[DFT-LDA] Ba2ZnN2 (I4/mmm, no. 139), (100) biaxial strain, ε = -3%: E_strained − E_unstrained = 15.70 meV atom⁻¹, average in-plane stress (tensile positive) = -4.015 GPa
[DFT (PBE)] RbScPBr (R3m): B_0 = 33 GPa
[DFT (PBE)] CoPd (P-6m2), +1.5% uniaxial strain along [0001], other dimensions held: density of states within about 0.2 eV of the Fermi energy = 1.083 states/eV per atom, ⟨v_F⟩ = 3.240 10⁵ m/s, near-E_F spin polarization = -74.52 %, max. atomic spin moment m_s = 2.056 Bohr magnetons, E_strained − E_unstrained = 3.173 meV atom⁻¹, axial stress under uniaxial loading (tensile positive) = 4.834 GPa; vs measured: unstrained CoPd (phase not stated): ordered moment 2 μB (for Co, neutron diffraction)
[DFT (PBE)] Pd3Fe (C2/m, no. 12), lattice fixed to that of Ni3Fe: net magnetization = 0.9 μB per atom; vs measured: unstrained Pd3Fe (Pm-3m): saturation moment per atom 1.1 μB (magnetic induction)
[r2SCAN meta-GGA] CdBeSSe (Pmm2, no. 25): ΔH_f = -0.8 eV/atom
[PET-OMAD-S (machine-learned potential)] Ba2InBi (Amm2), +1.2% shear strain between [100] and [001]: E_strained − E_unstrained = 0.127 meV atom⁻¹, shearing stress (τ) = 0.088 GPa
[DFT (PBE)] lacunar spinel Mo4AlS8 (F-43m, no. 216): max. atomic spin moment m_s = 0.000 Bohr magnetons
[DFT-LDA] In2GaAs3 (P63mc), -0.5% biaxial strain in the (0001) plane: calculated VBM–CBM gap = 0.0 eV
[SevenNet-0 (machine-learned potential)] PtCoPd (P3m1, no. 156): V/N = 14 Å³ per atom
[PET-OMAD-S (machine-learned potential)] Ag3Zn3Sn2 (Pmm2, no. 25): lowest q = 0 optical phonon frequency ν_opt (minus sign if imaginary) = 22.45 cm⁻¹
[DFT (PBEsol)] YInB2N4 (Pmmm, no. 47): calculated density = 5.544 g/cm3, average nearest-neighbor distance = 2.175 Å, unit cell dimension a = 3.129 Å, unit-cell parameter b = 4.379 Å, cell parameter along the c axis = 6.151 Å, average of the 6 shortest interatomic distances from the B site = 2.192 Å
[DFT (PBE)] PdNi3Ge4 (Pm, no. 6), -0.75% strain applied along the [001] axis: V/N = 15 Å³ per atom
[DFT (PBEsol)] B1 LaS, at a pressure of 4.5 GPa: unit cell dimension a = 5.717 Å, calculated density = 6.078 g/cm3, average nearest-neighbor distance = 2.858 Å, shortest La–X distance (X in the first shell) = 2.858 Å, distance from La to its farthest first-shell neighbor = 2.858 Å, volume change = -4.436 %; vs measured: LaS (Fm-3m) at ambient pressure: a = 5.855 Å, density 5660 kg/m³
[DFT (PBE)] Hf2ZrS6, 2D form: hole eff. mass (directional harmonic avg.) = 0.249 m_e
[PET-MAD-S 1.6 (machine-learned potential)] HfTaW2Mo2 (Imm2, no. 44): isotropic shear modulus μ (Hill approximation) = 78.10 GPa, modulus of elasticity (Hill average) = 207.1 GPa
[DFT (PBEsol)] cubic perovskite BaRuO3 (Pm-3m, no. 221), +1% strain applied along the [111] axis: V/N = 13 Å³ per atom; vs measured: unstrained BaRuO3 (R-3m): volume 13.78 Å³/atom (diffraction)